{"formula": "Co1 Li1 O4 P1", "sg": "I-4", "xc": "PBEsol", "volume [Å³ per atom]": 11.8, "measured": "Co1 Li1 O4 P1 (Pnma): volume 10.12 Å³/atom (298 K, diffraction)"}
{"formula": "Hf2ZrBC2", "sg": "P3m1", "case": "-1% uniaxial strain along [0001]", "xc": "PBE", "volume [Å³ per atom]": 13.1}